Q: What does r2SCAN+rVV10 give for Ca2Al2O5 in Ima2, #46?
A: The ΔE_f is -3.4 eV/atom.
In the lab, Ca2Al2O5 (phase not stated) shows a formation enthalpy of -704 kcal/mol (298 K).

Task: estimate the DFT (r2SCAN) result for BaGdPd2P2 in P63/mmc, #194.
Answer: ΔE_f -1.2 eV/atom

Q: What does DFT (r2SCAN) give for Y3GaTe2 in C2/m, #12?
A: The ΔE_f is -1.3 eV/atom.

Task: estimate the DFT (r2SCAN) result for Mn5Ge in P-1.
Answer: ΔE_f -0.1 eV/atom

Q: What does DFT (r2SCAN) give for Mo3NiB3 in Cmcm, #63?
A: The ΔE_f is -0.5 eV/atom.

Task: estimate the DFT (r2SCAN) result for La3Ni2In3 in P-62m, #189.
Answer: ΔE_f -0.5 eV/atom

Task: estimate the DFT (r2SCAN) result for BaMg2O3 in C2/m, #12.
Answer: ΔE_f -2.7 eV/atom

Task: estimate the DFT (r2SCAN) result for Ba2InNbO6 in Fm-3m, #225.
Answer: ΔE_f -2.9 eV/atom

Q: What does r2SCAN+U give for Ag5Cr2F12 in P-1, #2?
A: The ΔE_f is -2.0 eV/atom.

Q: What does r2SCAN+rVV10 give for 1T-CrSe2?
A: The ΔE_f is -0.7 eV/atom.

Task: estimate the DFT-PBEsol result for NiAs-type NiBi.
Answer: ΔE_f -0.1 eV/atom
Measurements on NiBi (P63/mmc) find a formation enthalpy of -7.4 kJ/mol (298.15 K, solution calorimetry in liquid Bi).

Q: What does r2SCAN+U give for ZrVF6 in Fm-3m, #225?
A: The ΔE_f is -3.7 eV/atom.